[SevenNet-l3i5 (machine-learned potential)] AuNbTi (space group P4/nmm, #129), P = 8 GPa: lowest optical phonon at the zone centre (negative if imaginary) = 73.39 cm⁻¹
[PET-OMAD-S (machine-learned potential)] YB2C2 (space group I4/mcm): energy of formation = -0.49 eV per atom
[PET-OMat-S+D3(BJ) (machine-learned potential)] defect chalcopyrite Al2Se4Zn: volume = 23.6 Å³ per atom [experiment: volume 23.58 Å³/atom (diffraction)]
[r²SCAN] ScMgLa2 (space group Pmm2): density = 4.816 g/cm³, mean distance to the nearest neighbour = 3.340 Å, lattice constant a = 3.460 Å, lattice constant b = 4.981 Å, lattice constant c = 6.942 Å, mean distance from the Sc site to its 12 nearest neighbours = 3.463 Å
[r2SCAN+D3(BJ)] Bi2CaO6Zr (space group R3, #146), P = 4.5 GPa (remark: without LO-TO splitting): top optical phonon = 673 cm⁻¹
[SCAN+rVV10] MgNbPt2 (space group P4/mmm, #123): energy of formation = -0.97 eV per atom
[r²SCAN] Y4Si3Ge (space group Cm): lattice constant a = 8.577 Å, lattice constant b = 7.736 Å, lattice constant c = 5.716 Å, density = 4.842 g/cm³, mean distance to the nearest neighbour = 2.737 Å, β of the conventional cell = 112.0 °
[HSE] CuInMg2Se4 (space group Cm, #8) (remark: doubtful): hole mass (harmonic mean over directions) = 0.451 m_e
[PET-MAD-S 1.6 (machine-learned potential)] CaO6V2 (space group C2/m, #12), -3% biaxial strain parallel to (001): volume = 14.0 Å³ per atom
[GGA-PBEsol] GaIn2P3 (space group I-4m2, #119), -0.75% biaxial strain parallel to (001): lowest optical phonon at the zone centre (negative if imaginary) = 60.67 cm⁻¹, mean lattice thermal conductivity at 300 K = 38.43 W/(m K), lattice thermal conductivity across the c axis at 300 K = 41.91 W/(m K), mean lattice thermal conductivity at 300 K with a single isotope of each element = 39.37 W/(m K)
[GGA-PBEsol] YInCO (space group R-3m): lowest optical phonon at the zone centre (negative if imaginary) = 64.27 cm⁻¹
[r²SCAN] CSi2 (space group I-4m2, #119): elastic Debye temperature = 834.5 K